[LAK] CaH2 in Fm-3m, -1% (001) biaxial strain: mean atomic volume = 13.1 Å³/atom; vs experimental value: unstrained CaH2 (Pnma): volume = 12.25 Å³/atom (150 K, diffraction)
[SevenNet-0 (machine-learned potential)] Ag9Pd in P4/m: mean atomic volume = 17.8 Å³/atom
[PBEsol] BaAuRhP2 in I-4m2: mean atomic volume = 20.5 Å³/atom
[MACE-MPA-0 (machine-learned potential)] InAl3N3Sb in Cm: mean atomic volume = 16.6 Å³/atom